Q: What does r²SCAN give for Hf₂ZrSnO₈ (I-42m)?
A: The calculated lowest direct band-gap energy E_dir is 4.508 eV.

Q: What does HSEsol give for La₂BiScSe₆ (Fm-3m) (under 1 GPa pressure)?
A: The calculated lowest direct band-gap energy E_dir is 1.343 eV.

Task: estimate the HSE result for Pb₄SSe₂Te (I-42m).
Answer: calculated lowest direct band-gap energy E_dir 1.090 eV

Task: estimate the HSE result for B₄P₂AsSb (P3m1).
Answer: calculated lowest direct band-gap energy E_dir 1.736 eV and median ħω of optical transitions 6.371 eV

Task: estimate the HSE06+D3 result for CuCN (R3m) (remark: doubtful: it relaxed to a cell whose proportions differ from the given one's by over 8%).
Answer: calculated lowest direct band-gap energy E_dir 4.420 eV, direction-averaged hole mass mh (harmonic mean) 2.470 m₀, single-crystal elastic constant C11 8.39 GPa, single-crystal elastic constant C12 2.00 GPa, single-crystal elastic constant C13 5.51 GPa and single-crystal elastic constant C33 485.2 GPa

Q: What does HSE give for CsAsCl₆ (F-43m)?
A: The calculated lowest direct band-gap energy E_dir is 2.554 eV, the Hill shear modulus is 1.54 GPa, the Hill Young's modulus EH is 4.15 GPa, the single-crystal elastic constant C11 is 5.63 GPa, the single-crystal elastic constant C12 is 3.90 GPa and the single-crystal elastic constant C44 is 2.27 GPa.

Task: estimate the r²SCAN+D3(BJ) result for C₅H₅Cl₃Ti (P2₁/m) (under 1 GPa pressure).
Answer: calculated lowest direct band-gap energy E_dir 2.768 eV

Task: estimate the HSE12s result for WMo₃SSe₇ (P3m1).
Answer: calculated lowest direct band-gap energy E_dir 0.993 eV

Task: estimate the r²SCAN+rVV10 result for RbKSrCr₂O₈ (R3m) ((0001) biaxial strain, ε = +4.5%).
Answer: calculated lowest direct band-gap energy E_dir 3.287 eV

Q: What does HSE give for K₆Fe₂O₅ (Cm) (uniaxial strain ∥ [001]: +1.6%)?
A: The calculated lowest direct band-gap energy E_dir is 2.846 eV and the uniaxial stress (tension positive) is 0.495 GPa.

Task: estimate the r²SCAN result for MgSnP2O8 (C2/m) (+0.5% biaxial strain in the (010) plane).
Answer: calculated lowest direct band-gap energy E_dir 3.809 eV

Experiment gives unstrained GaPO4 (P3121) a band gap of 7.1 eV.
Q: What does HSE give for GaPO₄ (C2/m) (lattice fixed to that of GaVO₄)?
A: The calculated lowest direct band-gap energy E_dir is 3.233 eV.

Q: What does r²SCAN give for Ga5P2AsSb2 (I-4m2) (-3% biaxial strain in the (001) plane, other dimensions held)?
A: The calculated lowest direct band-gap energy E_dir is 0.816 eV.

Task: estimate the DD-r²SCANH result for K₂CAs₂ (C2/m).
Answer: calculated lowest direct band-gap energy E_dir 3.011 eV

Task: estimate the r²SCAN+rVV10 result for C₄H₄GaI₃N₂ (P-1).
Answer: calculated lowest direct band-gap energy E_dir 2.525 eV

Task: estimate the evGW@r²SCAN result for Cu₃ClI₂ (Imm2).
Answer: calculated lowest direct band-gap energy E_dir 2.568 eV